DFT (r2SCAN) run on Sr2Ag3Sn (#8) finished: volume = 27 Å³/atom
DFT (r2SCAN) run on LuRhF7 (#4) finished: volume = 14 Å³/atom
DFT (r2SCAN) run on Ho3Ni6Si2 (#229) finished: volume = 15 Å³/atom
DFT (r2SCAN) run on Ca2Pd3O8 (#12) finished: volume = 13 Å³/atom
DFT (r2SCAN) run on ScCuAl (#189) finished: volume = 16 Å³/atom
DFT (r2SCAN) run on Sr5Ge3F (#140) finished: volume = 29 Å³/atom
DFT (r2SCAN) run on Zn2GaAl (#51) finished: volume = 15 Å³/atom
r2SCAN+U run on Sr2CuPtO6 (#87) finished: volume = 12 Å³/atom
DFT (r2SCAN) run on pinchite (Hg5O4Cl2) finished: volume = 19 Å³/atom [experimental value: volume 18.88 Å³/atom (diffraction)]
r2SCAN+rVV10 run on Hg2Sb3I (#15) finished: volume = 33 Å³/atom
r2SCAN+U run on PuMoO6 (#14) finished: volume = 17 Å³/atom
DFT (r2SCAN) run on TaGeSi (#153) finished: volume = 15 Å³/atom
DFT (r2SCAN) run on Cs4AgCa3F12 (#229) finished: volume = 18 Å³/atom
DFT (r2SCAN) run on HfZrNiCu (#38) finished: volume = 17 Å³/atom
DFT (r2SCAN) run on CoGaSn (C2/m) finished: volume = 16 Å³/atom
r2SCAN+rVV10 run on Rb3Mg2SnCl9 (#164) finished: volume = 27 Å³/atom
DFT (r2SCAN) run on Ba3Sr2Ca2 (C2/m) finished: volume = 57 Å³/atom
DFT (r2SCAN) run on CrNi4Ru (#12) finished: volume = 11 Å³/atom
DFT (r2SCAN) run on Y3RhPt2In2Sn (#38) finished: volume = 21 Å³/atom
DFT (r2SCAN) run on Y6Ge2PSe3 (C2/m) finished: volume = 25 Å³/atom
DFT (r2SCAN) run on LaRu2C2 (Fddd) finished: volume = 14 Å³/atom
DFT (r2SCAN) run on Ca2IrInC (#123) finished: volume = 20 Å³/atom
r2SCAN+U run on AlV3O6 (C2) finished: volume = 11 Å³/atom
DFT (r2SCAN) run on SrNbO2N (#132) finished: volume = 13 Å³/atom
DFT (r2SCAN) run on KTbP4O12 (#4) finished: volume = 13 Å³/atom
DFT (r2SCAN) run on Ca3YNi8 (R3m) finished: volume = 15 Å³/atom
DFT (r2SCAN) run on WFe4Ir (#216) finished: volume = 12 Å³/atom
DFT (r2SCAN) run on YTaON2 (P1) finished: volume = 12 Å³/atom
DFT (r2SCAN) run on Mg2Pd3Cu3 (Pmmm) finished: volume = 14 Å³/atom
r2SCAN+U+rVV10 run on RbMnI2Cl (#123) finished: volume = 34 Å³/atom
DFT (r2SCAN) run on V6NiRh5 (#71) finished: volume = 13 Å³/atom
DFT (r2SCAN) run on Ba4YPt3O12 (#12) finished: volume = 15 Å³/atom